Q: What does Stillinger-Weber (force field) give for Hg2SSe (space group P3m1, no. 156) (-3.6% biaxial strain in the (0001) plane)?
A: The lowest Γ-point phonon frequency excluding acoustic modes (imaginary reported as negative) is 49.41 cm^-1.

Q: What does DFT-LDA give for B6NSb5 (space group P3m1, no. 156)?
A: The lowest Γ-point phonon frequency excluding acoustic modes (imaginary reported as negative) is -312.8 cm^-1.

Q: What does optB86b-vdW give for half-Heusler HfNiSi (+0.75% uniaxial strain along [001])?
A: The lowest Γ-point phonon frequency excluding acoustic modes (imaginary reported as negative) is 238.4 cm^-1.

Q: What does PET-MAD-S 1.6 (machine-learned potential) give for NbMoCN (space group P3m1, no. 156)?
A: The lowest Γ-point phonon frequency excluding acoustic modes (imaginary reported as negative) is 157.7 cm^-1.

Q: What does GGA-PBEsol give for Al2PAs (space group R3m, no. 160) (-3% biaxial strain in the (0001) plane)?
A: The lowest Γ-point phonon frequency excluding acoustic modes (imaginary reported as negative) is 80.14 cm^-1 and the average electronic part of the relative permittivity is 8.856.

Task: estimate the PET-MAD-S 1.6 (machine-learned potential) result for Pt3Cu2Hg3 (space group P4mm, no. 99).
Answer: lowest Γ-point phonon frequency excluding acoustic modes (imaginary reported as negative) 38.25 cm^-1

Q: What does PW91 give for WNi2Al (space group Fm-3m, no. 225)?
A: The lowest Γ-point phonon frequency excluding acoustic modes (imaginary reported as negative) is 144.4 cm^-1.

Q: What does MACE-MPA-0 (machine-learned potential) give for In3PAsBi (space group Imm2, no. 44)?
A: The lowest Γ-point phonon frequency excluding acoustic modes (imaginary reported as negative) is 39.47 cm^-1.

Task: estimate the GGA-PBEsol result for MgZnO2 (space group P3m1, no. 156) (+3% biaxial strain in the (0001) plane).
Answer: lowest Γ-point phonon frequency excluding acoustic modes (imaginary reported as negative) 145.3 cm^-1, average electronic part of the relative permittivity 3.900 and directionally averaged long-wavelength refractive index 1.975

Q: What does DFT-LDA give for Ag2HgSiTe4 (space group I-42m, no. 121)?
A: The lowest Γ-point phonon frequency excluding acoustic modes (imaginary reported as negative) is 21.77 cm^-1.

Q: What does SevenNet-l3i5+D3(BJ) (machine-learned potential) give for WMoS2Se2 (space group P3m1, no. 156) (+1.2% biaxial strain in the (0001) plane)?
A: The lowest Γ-point phonon frequency excluding acoustic modes (imaginary reported as negative) is 17.10 cm^-1.

Task: estimate the GGA-PBEsol result for SrMg2N2 (space group P4mm, no. 99).
Answer: lowest Γ-point phonon frequency excluding acoustic modes (imaginary reported as negative) 58.69 cm^-1, average electronic part of the relative permittivity 5.727 and directionally averaged long-wavelength refractive index 2.393

Q: What does GGA-PBEsol give for GeSi7 (space group P-43m, no. 215) (-0.75% biaxial strain in the (001) plane)?
A: The lowest Γ-point phonon frequency excluding acoustic modes (imaginary reported as negative) is 107.8 cm^-1.

Task: estimate the MACE-MPA-0 (machine-learned potential) result for Al6P5As (space group Cm, no. 8).
Answer: lowest Γ-point phonon frequency excluding acoustic modes (imaginary reported as negative) 71.11 cm^-1

Task: estimate the PET-MAD-S 1.6 (machine-learned potential) result for HfTaNb2N4 (space group P3m1).
Answer: lowest Γ-point phonon frequency excluding acoustic modes (imaginary reported as negative) 100.9 cm^-1

Q: What does PBE+D3(BJ) give for zirconium ditelluride (space group P-3m1, no. 164) (-1% biaxial strain in the (0001) plane)?
A: The lowest Γ-point phonon frequency excluding acoustic modes (imaginary reported as negative) is 101.5 cm^-1.

Task: estimate the GGA-PBEsol result for Ba2NbZrO6 (space group P4/mmm, no. 123).
Answer: lowest Γ-point phonon frequency excluding acoustic modes (imaginary reported as negative) 87.23 cm^-1

Q: What does GGA-PBEsol give for AlP (space group P63mc) (on the lattice of AlAs)?
A: The lowest Γ-point phonon frequency excluding acoustic modes (imaginary reported as negative) is 113.7 cm^-1 and the average electronic part of the relative permittivity is 8.644.
Experimentally, unstrained AlP (F-43m) has an electronic permittivity of 7.54.

Q: What does GGA-PBE give for Al2PSb (space group R3m, no. 160) (-0.8% biaxial strain in the (0001) plane)?
A: The lowest Γ-point phonon frequency excluding acoustic modes (imaginary reported as negative) is 76.90 cm^-1.

Q: What does r²SCAN give for NiSi2 (space group Fm-3m)?
A: The lowest Γ-point phonon frequency excluding acoustic modes (imaginary reported as negative) is 319.7 cm^-1.

Q: What does PBE+D3(BJ) give for GaAlSb2 (space group R3m, no. 160)?
A: The lowest Γ-point phonon frequency excluding acoustic modes (imaginary reported as negative) is 55.25 cm^-1.

Task: estimate the PBE+D3(BJ) result for HfZrSSe3 (space group P3m1, no. 156) (-1.5% biaxial strain in the (0001) plane).
Answer: lowest Γ-point phonon frequency excluding acoustic modes (imaginary reported as negative) 28.06 cm^-1

Q: What does GGA-PBEsol give for Zn2SeTe (space group P3m1) (at 4 GPa)?
A: The lowest Γ-point phonon frequency excluding acoustic modes (imaginary reported as negative) is 36.80 cm^-1.

Q: What does GGA-PBEsol give for RbMgHBr2 (space group Pmmm)?
A: The lowest Γ-point phonon frequency excluding acoustic modes (imaginary reported as negative) is 70.73 cm^-1, the average electronic part of the relative permittivity is 3.436 and the directionally averaged long-wavelength refractive index is 1.853.